ordered Ga0.5Al0.5N in Pmn21, no. 31, C at the N position (C_N) (next to 1 Al and 3 Ga), 1 in 16; DFT (PBEsol); substitution energy: 4.3 eV
SnTe10Zr, nanosheet; DFT (PBE); mean distance to the nearest neighbour: 2.958 Å; height between the outermost atoms: 6.562 Å; lattice constant a: 3.981 Å; lattice constant b: 13.51 Å; mean distance from Zr to its 8 nearest neighbours: 2.974 Å; mean distance from Sn to its 8 nearest neighbours: 3.321 Å
Al5Cd (001) surface in P2/m, no. 10, 14.4 Å film; PET-OMAD-S (machine-learned potential); surface energy: 0.9 J/m2
1T-SnSe2 in P-3m1, sheet, 2 layers; PBE+rVV10L; computed band gap: 0.6 eV; vs lab value: bulk SnSe2 (P-3m1): band gap = 1.2 eV (300 K, optical absorption)
Ga4LiY in P-6m2, no. 187, neutral missing Y atom (v_Y), 36-atom cell; DFT (PBE); density of states within about 0.4 eV of the Fermi level: 0.219 states/eV per atom
lead(II) selenide, slab cut parallel to the (110) plane, about 13 Å thick; HSE06@PBE; computed band gap: 1.4 eV
GeSiW (110) surface in I4mm, no. 107, 6.9 Å film; DFT (PBEsol) (remark: doubtful); density of states within about 0.2 eV of the Fermi level: 0.622 states/eV per atom
B2CoFe (100) surface in Pmn21, no. 31, 6.0 Å film; DFT (PBE); work function: 5.0 eV
B6N5P, nanosheet; DFT (PBEsol) (remark: doubtful: the cell and its end members may not have kept one structure); energy of mixing from BN and BP as such sheets: 246.2 meV/atom
GeS4Sb2 in R3m, no. 160, Ti at the Sb position (Ti_Sb) (site 1 of 2), 1 in 8; rev-vdW-DF2; lattice constant a: 3.842 Å; lattice constant c: 37.44 Å; mean distance from the doped site to its 6 nearest neighbours: 2.502 Å; change in volume per atom: -1.731 %
ordered Sn0.5Ge0.25Si0.25O2 in P2/m, no. 10, neutral missing Sn atom (v_Sn), 48-atom cell; DFT (PBEsol) (remark: doubtful: the moment doesn't fit the electron count, so bands are partly filled on this k-mesh); net spin moment of the cell: 3.886 μB; largest spin moment on one atom: 0.487 μB
Al2BiLuO6 in R3, no. 146, Sn at the Bi position (Sn_Bi), 1 in 4; DFT-LDA; net spin moment of the cell: 0.997 μB; largest spin moment on one atom: 0.262 μB